- Gd2O3 (P-4m2): HSEsol magnetization M 2.80 μB per atom
- Cd<sub>4</sub>Zn<sub>4</sub>STe<sub>7</sub> (Cm, No. 8), +2% equibiaxial strain in (100): PBE lattice parameter a 19.14 angstrom, lattice constant b 4.543 angstrom, lattice constant c 15.20 angstrom, density 5.308 g/cm³, average nearest-neighbor distance 2.673 angstrom, minimum distance from Zn to its nearest neighbors 2.402 angstrom
- zirconium titanate (I-4m2, No. 119), biaxially strained by +2% in the (001) plane, cell otherwise fixed: PBE lowest optical phonon frequency at Γ (imaginary shown as negative) -244.6 cm^-1, direction-averaged optical dielectric constant 5.657
- Cu<sub>3</sub>GeO<sub>4</sub> (Cm, No. 8), pressure: 3 GPa: rev-vdW-DF2 cell volume per atom 10.6 A^3/atom
- Al<sub>3</sub>B<sub>5</sub>N<sub>8</sub> (P3m1, No. 156): PBE+D3(BJ) cell volume per atom 9.9 A^3/atom
- alpha-copper indium selenide: r²SCAN (remark: doubtful: the gap is so narrow that the bands may be crossed or inverted) calculated smallest direct gap 0.031 eV [lab value: band gap = 1.01 eV (tetragonal, direct)]
- PbGeCSi (R3m, No. 160), pressure: 16 GPa: LDA density of states within about 0.2 eV of the Fermi energy 0.311 states/eV per atom, average v<sub>F</sub> 10.59 10⁵ m/s
- manganese silicon nitride (Pna2<sub>1</sub>, No. 33), -1% equibiaxial strain in (010): r²SCAN magnetization M 0.00 μB per atom
- IrPt<sub>7</sub> (Cmmm, No. 65), -0.5% equibiaxial strain in (001): PBEsol distance from Pt to its farthest first-shell neighbor 2.785 angstrom, (001) out-of-plane strain 0.643 %
- 4H-metallic silver (P6<sub>3</sub>/mmc, No. 194), uniaxially strained by +1.5% along [1-100]: EAM (force field) cell volume per atom 17.1 A^3/atom [lab value: unstrained Ag (P63/mmc): volume = 18.04 Å³/atom (diffraction)]
- Pb<sub>3</sub>Ge (C2/m, No. 12): r²SCAN density of states within about 0.2 eV of the Fermi energy 0.512 states/eV per atom
- Cs<sub>2</sub>HgTe<sub>2</sub> (Pbam, No. 55): PBEsol Debye temperature Θ<sub>D</sub> from the average sound velocity 88.60 K